- V3Si2 (No. 127): PBEsol net spin moment 0.00 μB/atom
- Ni3MgCa2N3 (No. 189): a learned potential, at 300 K with vibrations, on a structure that the potential relaxed and DFT didn't mean atomic volume at T = 300 K from a machine-learned force field with lattice vibrations 16.52 Å³ per atom
- monoclinic sodium antimony disulfide (No. 15): r2SCAN+rVV10 pressure dependence of the mean index of refraction d⟨n⟩/dP 98.55 10⁻³ per GPa, maximum stress-optic coefficient 118.8 per TPa, maximum acousto-optic figure of merit M2 for longitudinal waves 635.88 10⁻¹⁵ s³/kg, maximum Brillouin figure of merit n⁷p²/(ρv) 20481.2 10⁻⁹ m² s/kg
- BiThO6I (No. 14): r2SCAN+D4 lowest zone-center optical phonon frequency 41 cm-1, maximum phonon frequency ω_max at Γ (with NAC) 787 cm-1, smallest principal static dielectric constant 19.41
- Al4MgO7 (No. 148): r2SCAN+rVV10 net spin moment 0.00 μB/atom
- Zn2S2O4 (No. 4): r2SCAN, averaged at 300 K mean hole effective mass mh* 3.04 m_e
- SbSiTe3 (R-3): r2SCAN+rVV10 atomic volume 32.4 Å³ per atom
- Al2La2I (No. 194): PBEsol, Reuss's bound at 300 K PBEsol-calculated K_Reuss at 300 K 51 GPa
- trigonal lithium hexafluorozirconate: HSE06, on the structure from r2SCAN, of the electrons alone, at long wavelengths n_HSE06 1.482, HSE06-calculated refractive-index anisotropy Δn 0.009
- TlBiSe2 (thallium bismuth selenide) (No. 166): r²SCAN net spin moment 0.00 μB/atom
- Nb2TaC3 (No. 194): PBEsol atomic volume 11.0 Å³ per atom
- Ti3GeN2 (No. 160): r²SCAN atomic volume 11.6 Å³ per atom
- HfSiO4 (I41/amd): r²SCAN ε_inf 3.70, lowest zone-center optical phonon frequency 144 cm-1, maximum phonon frequency ω_max at Γ (with NAC) 1110 cm-1; vs measured: HfSiO4 (phase not stated): electronic permittivity 3.8
- ZrPtSe4 (No. 164), temperature: 300: r2SCAN+rVV10 Γ_4ph/Γ_total of heat-carrying phonons at 300 K (r2SCAN, BTE) 6 %, phonon mean free path at 50% cumulative lattice thermal conductivity at 300 K (BTE, r2SCAN) 90.8 nm
- Rh6LaSr4P6 (No. 229): a learned potential, quasi-harmonic to first order, on a structure that the potential relaxed and DFT didn't direction-averaged linear CTE at 300 K (MLIP) 10.8 ppm/K, linear thermal expansivity α averaged over 300–1000 K with a machine-learned force field 11.3 ppm/K, MLIP-predicted mode-averaged Gruneisen parameter at T = 300 K 1.80, thermal pressure coefficient αK_T at 300 K (MLIP) 3.74 MPa/K, a-axis CTE at 300 K (MLIP) 10.8 ppm/K, MLIP-predicted axial thermal expansion coefficient αb at 300 K 10.8 ppm/K
- CuLiS (No. 63): r2SCAN+D4 atomic volume 16.7 Å³ per atom
- monoclinic GaTe (C2/m), gap: HSE06, wavelength: 589, thickness: 500: an independent-particle absorption spectrum (r2SCAN+rVV10, shifted to HSE06's gap) theoretical absorption onset relative to the band gap 0.30 eV, polarization anisotropy of the absorption onset 0.50 eV, α at λ = 589 nm 2.70 per μm, maximum theoretical power conversion efficiency (PCE) of a solar absorber layer 500 nm thick 22.1 %, refractive index at 589 nm 3.48, refractive-index anisotropy at 589 nm 0.147
- K2Na(BF4)3 (P213): r²SCAN ε_inf 1.66
- Ca3In2Si3O12 (Ia-3d): r²SCAN net spin moment 0.00 μB/atom
- SnPO3F (P1): PBEsol, harmonic lowest Γ-point optical phonon frequency (PBEsol, negative if imaginary) 35 cm-1, ω_max(Γ) (PBEsol, no NAC) 1133 cm-1, min ωph(q) over cell-doubling q (PBEsol, < 0 if imaginary) 14 cm-1, upper edge of the PBEsol phonon spectrum 1183 cm-1
- Tl4GeO4 (No. 82): G0W0 with spin-orbit coupling theoretical Eg 3.29 eV
- Ni2LiO4 (No. 10): r²SCAN mass density 4.74 g/cm³, energy relative to competing phases 45 meV per atom, energy of cohesion 4.48 eV/atom
- Nb6PbSe8 (No. 147): r2SCAN+rVV10 net spin moment 0.00 μB/atom
- LaTe2O5Cl (Amm2): r²SCAN r2SCAN high-frequency relative permittivity 4.54
- Li2TlAlS4 (Pmn21): HSE06 theoretical Eg 2.66 eV
- MgTa2O6 (magnesium tantalate) (No. 136): HSE06 ε_inf 4.36, lowest zone-center optical phonon frequency 28 cm-1, maximum phonon frequency ω_max at Γ (with NAC) 903 cm-1
- Ca2C2AsN3 (C2): optB86b-vdW mass density 2.34 g/cm³
- rosiaite-type strontium metaantimonate: HSE06 theoretical Eg 4.88 eV; vs measured: band gap 5.0 eV (powder, optical)
- filled skutterudite Ru4LaSb12: PBEsol full-QHA αV/3 at 300 K (PBEsol) 9.3 ppm/K, magnitude ratio of negative to positive mode contributions to the CTE at 300 K (PBEsol) 0.0 %
- Hf2TiSb (I-4): r²SCAN formation energy -0.42 eV/atom
- Bi2LaSbO6 (No. 36): PBEsol net spin moment 0.00 μB/atom
- L12 AlZr3: r²SCAN atomic volume 21.0 Å³ per atom; vs measured: volume 21.18 Å³/atom (diffraction)